According to PBEsol+SOC, Fr2CuCl5 (space group P4/mmm) has a total magnetic moment per atom of 0.09 μ_B/atom. At the r2SCAN level, Sr2LuPO6 (space group Fm-3m) (started as Fm-3m) shows a static dielectric constant κ of 19.0. At the r2SCAN level, Nb5VCN5 (space group P3m1) shows a V/N of 10.6 Å^3/atom. At the HISS level, ordered CaS0.75Se0.25 (space group P4/mmm) (at 0.5 GPa) shows a calculated minimum direct band gap of 3.689 eV. At the r2SCAN level, MgOF (space group C2/m) shows a calculated energy gap of 4.50 eV. According to r2SCAN, RbBiSTe (space group R3m) has an effective mass of electrons of 0.19 m_0. According to HSE06, BaMg3C4N8 (space group R-3m) has a calculated energy gap of 4.33 eV. According to PBEsol, CsInF3 (space group Fm-3m) has a frequency of the lowest Γ-point optical mode (negative values denote imaginary frequencies) of -46.59 1/cm. According to SevenNet-0+D3(BJ) (machine-learned potential), GaIn3As3Sb (space group P3m1) (remark: without LO-TO splitting) has a maximum zone-center phonon frequency (no LO-TO splitting) of 217 1/cm. At the PBEsol level, Zn2AlIn3O8 (space group R-3m) (remark: doubtful) shows a directionally averaged hole effective mass (harmonic mean) of 1.321 m_0. According to BLYP, magnesium orthogermanate (space group Fd-3m) (+1.5% uniaxial strain along [001]) has a V/N of 10.7 Å^3/atom. When unstrained Mg2GeO4 (Fd-3m) is measured, the volume is 10.01 Å³/atom (diffraction). According to PBEsol, Nb11Cu (space group Immm) has a Debye temperature from elastic constants of 257.7 K. According to PBEsol, In5Ga2N7 (space group I-4m2) has a ΔEf of -0.12 eV atom⁻¹. According to r2SCAN+D4, AuAlS2 (space group P63/mmc) (remark: without LO-TO splitting) has a maximum zone-center phonon frequency (no LO-TO splitting) of 512 1/cm. At the HSE06 level, rutile germanium(IV) oxide (+3.6% shear strain between [001] and [100]) shows a calculated minimum direct band gap of 3.810 eV, an energy difference ΔE with respect to the unstrained lattice of 5.925 meV atom⁻¹ and a shear stress component of 5.678 GPa. As measured, unstrained GeO2 (rutile, P42/mnm) has a band gap of 4.68 eV (10 K, optical absorption). At the M06-SX level, GdTaO4 (space group P2/c) (+4.5% shear strain between [010] and [100]) shows a total magnetic moment per atom of 1.17 μ_B/atom. Experimentally, unstrained GdTaO4 (C2/c) has a saturation moment per atom of 1.147 μB (powder, saturating magnetisation at 2 K and 9 T).